First-principles data

## cubic Y₆Al₂N (Fm3̄m)
SevenNet-l3i5 (machine-learned potential) results
shear modulus (VRH average): 19.06 GPa
Hill-averaged Young's modulus: 52.94 GPa
single-crystal elastic constant C11: 94.72 GPa
single-crystal elastic constant C12: 71.80 GPa
single-crystal elastic constant C44: 26.79 GPa
VRH Poisson's ratio: 0.389

## orthorhombic NaGeNO (Pmmn)
r2SCAN results
formation energy from the elements: -0.93 eV per atom

## CoPdP (P4/nmm)
MACE-MPA-0 (machine-learned potential) results
atomic volume: 12.7 A^3/atom

## AgSr2LaSe4 (P2/m)
PET-OMat-S (machine-learned potential) results
atomic volume: 29.2 A^3/atom

## rhombohedral Mg₃ZnO₄ (R3̄m), -1.6% uniaxial strain along [1-100]
HSE06 results
theoretical E_g^dir: 5.228 eV

## rhombohedral CdZn₂S₂Se (R3m)
r2SCAN results
formation energy from the elements: -0.85 eV per atom

## orthorhombic Al₃P₂As (Imm2)
PBEsol results
ε_s: 10.9

## hexagonal AuSn (P6/mmm)
vdW-DF2 results
remark: without LO-TO splitting
highest Γ-point phonon frequency: 117 cm-1

## monoclinic Be₂Zn₂TeSe₃ (Pm), -1% biaxial strain in the (100) plane
HSE12 results
atomic volume: 20.9 A^3/atom

## triclinic Mo₃WO₁₂ (P1), +3% biaxial strain in the (001) plane, other dimensions held
PBEsol results
ε_s: 15.3

## orthorhombic AgPt₂Cu (Pmmm)
SevenNet-0 (machine-learned potential) results
atomic volume: 15.5 A^3/atom

## rhombohedral SrMg₂Sb₂O₈ (R3̄)
MACE-MPA-0 (machine-learned potential) results
formation energy from the elements: -2.10 eV per atom

## rhombohedral CaZnAsH (R3̄m)
PBEsol results
electron effective mass: 0.46 mₑ

## triclinic HGaO₂ (P1), on the lattice of HFeO2
r2SCAN+rVV10 results
average nearest-neighbor distance: 1.469 Å
average distance from the Ga site to its 6 nearest neighbors: 2.002 Å

## WMo2C3 (Cm)
r2SCAN results
formation energy from the elements: -0.22 eV per atom

## cubic MnCu₄In (F4̄3m), +3% uniaxial strain along [110]
HSE06 results
minimum optical phonon frequency ω_min at the Γ point (imaginary modes negative): 74.69 cm-1

## monoclinic In₄AlAs₃Sb₂ (Cm)
r2SCAN results
lattice parameter along the a axis: 14.56 Å
lattice constant b: 4.378 Å
unit-cell parameter c: 10.71 Å
mass per unit volume: 5.334 g/cm³
average nearest-neighbor distance: 2.620 Å
angle β between the conventional lattice vectors a and c: 119.5 °

## orthorhombic MgPbTi₂O₆ (Pmm2)
N12 results
atomic volume: 12.9 A^3/atom

## rhombohedral rubidium dichloroiodide (R3̄m)
rMS-RPBEl results
formation energy from the elements: -1.06 eV per atom
experimental value: RbICl2 (Pnma): formation enthalpy = -491.3 kJ/mol (powder, reaction calorimetry with aqueous silver nitrate)

## rhombohedral LiYSSe (R3m)
PBEsol results
theoretical band gap E_g: 1.55 eV

## cubic boron phosphide, -1.2% biaxial strain in the (111) plane
r2SCAN results
strain energy: 5.184 meV per atom
direction-averaged in-plane stress σ_ip (positive for tension): -5.897 GPa

## monoclinic YLu₂F₃Br₆ (C2/m), +0.5% uniaxial strain along [001]
PET-OMAD-S+D3(BJ) (machine-learned potential) results
atomic volume: 26.1 A^3/atom

## tetragonal lanthanum fluorosulfide (P4/nmm)
PBEsol results
shear modulus (VRH average): 47.87 GPa
Hill-averaged Young's modulus: 124.2 GPa
single-crystal elastic constant C11: 165.3 GPa
single-crystal elastic constant C12: 70.19 GPa
single-crystal elastic constant C13: 75.56 GPa

## trigonal Mg₃Hg₅S₅Te₃ (P3m1)
TASK results
theoretical band gap E_g: 0.00 eV

## monoclinic Sr₂ZnGa₃ (Cm)
PBEsol results
incompressibility: 47 GPa

## orthorhombic Ni₅Sn (Cmmm)
LDA results
electronic density of states near the Fermi level (within about 0.2 eV): 1.334 states/eV per atom

## hexagonal Ti₄AlN₂S (P6̄m2), on the lattice of Ti4AlC2S
HSE12s results
theoretical band gap E_g: 0.00 eV

## triclinic Mg₂Cd₂Se₃S (P1)
PBEsol results
remark: doubtful
relative permittivity ε_r (electronic contribution, averaged over directions): 6.475
static refractive index n(0) averaged over directions: 2.545

## orthorhombic Ti₃C (Immm)
WC results
electronic density of states near the Fermi level (within about 0.2 eV): 0.948 states/eV per atom
avg. Fermi velocity v_F: 2.220 10⁵ m/s

## triclinic Ge₂SSe₃ (P1̄), on the lattice of Hf2SSe3
r2SCAN+rVV10 results
average nearest-neighbor distance: 2.536 Å
average distance from the Ge site to its 6 nearest neighbors: 2.578 Å

## rhombohedral V₄Cr (R3̄m), at 12 GPa
PBEsol results
minimum optical phonon frequency ω_min at the Γ point (imaginary modes negative): 236.7 cm-1

## monoclinic CsCdClBr₂ (P2₁/m)
ωB97X results
theoretical band gap E_g: 8.91 eV